First-principles data

With GGA-PBEsol, we obtain for trigonal MgZnPd6Cu4 (P-3m1) (superlattice, 2/2 stacking) an E_f of -0.3 eV per atom.
Calculations on tetragonal Mn4FeCoGe2 (P-4m2) (superlattice, 1/1 stacking) with MACE-MPA-0 (machine-learned potential) yield an E_f of -0.1 eV per atom.
Calculations on monoclinic Hf4InGa (C2/m) with BEEF-vdW (remark: doubtful: it includes the strain energy of another functional's geometry) yield an E_f of -0.2 eV per atom.
With PET-OMat-S (machine-learned potential), we obtain for rhombohedral BaSrNi6 (R-3m) (superlattice, 2/2 stacking) an E_f of 0.0 eV per atom.
Calculations on Na2NbCl2Br4 (C2/m) with r²SCAN yield an E_f of -1.5 eV per atom.
With GGA-PBEsol, we obtain for monoclinic AlGaTeSSe (Cc) (superlattice, 1/1 stacking) an E_f of -0.6 eV per atom.
With SevenNet-l3i5 (machine-learned potential), we obtain for monoclinic Al2Ga2Se3STe2 (Pm) (superlattice, 2/2 stacking) an E_f of -0.7 eV per atom.
Calculations on orthorhombic CoNiPt2 (Pmmm) (superlattice, 4/4 stacking) with PET-OMat-S (machine-learned potential) yield an E_f of -0.1 eV per atom.
With GGA-PBEsol, we obtain for orthorhombic HfPb2 (Cmcm) an E_f of 0.1 eV per atom.
With rVV10, we obtain for trigonal HfNbSe2Te2 (P3m1) an E_f of -0.8 eV per atom.
With optB88-vdW, we obtain for Zn2VSe4 (I-4) an E_f of -0.6 eV per atom.
Calculations on Hf2Ti2In (Pmmn) (2 + 2 superlattice) with BLYP (remark: doubtful: it includes the strain energy of another functional's geometry) yield an E_f of 0.0 eV per atom.
Calculations on orthorhombic Zr2PdPtCu2In2 (Pmmm) (superlattice, 2/2 stacking) with GGA-PBEsol yield an E_f of -0.5 eV per atom.
With HSE, we obtain for Ti2Fe2Ir2AlGa (P-4m2) (1 + 1 superlattice) an E_f of -0.7 eV per atom.
With GGA-PBEsol, we obtain for orthorhombic IrGe (Pnma) an E_f of -0.3 eV per atom. Experiment gives it a formation enthalpy of -66.2 kJ/mol (by direct synthesis calorimetry).
With TM, we obtain for tetragonal LaRh2Si2O (I4/mmm) (remark: doubtful: it includes the strain energy of another functional's geometry) an E_f of -1.5 eV per atom.
With PBEsol+D3, we obtain for monoclinic Na4SiGeO6 (Cm) (superlattice, 1/1 stacking) (remark: doubtful: it includes the strain energy of another functional's geometry) an E_f of -2.1 eV per atom.
With r²SCAN+D3(BJ), we obtain for rhombohedral AlGaSe2Te (R3m) an E_f of -0.6 eV per atom.
Calculations on orthorhombic Rb2AgP (Cmcm) with r²SCAN yield an E_f of -0.4 eV per atom.
Calculations on orthorhombic Cr2B3 (Cmcm) with r²SCAN (remark: doubtful: it includes the strain energy of another functional's geometry) yield an E_f of -0.3 eV per atom.
Calculations on RbGaAsH (P63mc) with r²SCAN yield an E_f of -0.5 eV per atom.
With r²SCAN, we obtain for cubic Sc2RuCu (Fm-3m) an E_f of -0.5 eV per atom.
Calculations on A15 W3Si (Pm-3n) with PET-OMat-S (machine-learned potential) yield an E_f of 0.0 eV per atom.
With r²SCAN, we obtain for rhombohedral indium(I) selenide (In2Se) (R-3m) an E_f of -0.4 eV per atom.
With PET-OMat-S (machine-learned potential), we obtain for monoclinic Ba2CPNBr2 (Cm) an E_f of -1.3 eV per atom.
With r²SCAN, we obtain for orthorhombic Ge2SnPbC2 (Imm2) (superlattice, 1/1 stacking) (remark: doubtful: it includes the strain energy of another functional's geometry) an E_f of 0.8 eV per atom.
With r²SCAN, we obtain for orthorhombic distrontium cuprate (Sr2CuO3) (Immm) an E_f of -2.3 eV per atom.
With GGA-PBEsol, we obtain for monoclinic VWIr4 (P2/m) (superlattice, 1/1 stacking) an E_f of -0.3 eV per atom.
Calculations on tetragonal OsCoSn4 (I422) with r²SCAN (remark: doubtful: it includes the strain energy of another functional's geometry) yield an E_f of 0.1 eV per atom.
Calculations on tetragonal YZnAsO (P4/nmm) with r²SCAN+rVV10 yield an E_f of -2.1 eV per atom.
With SevenNet-0 (machine-learned potential), we obtain for cubic Laves phase lanthanum dialuminide an E_f of -0.5 eV per atom. Experiment gives it a formation enthalpy of -150.62 kJ/mol (298 K).
Calculations on orthorhombic MgCdHg2Se4 (Pmm2) with PET-OMAD-S (machine-learned potential) yield an E_f of -0.5 eV per atom.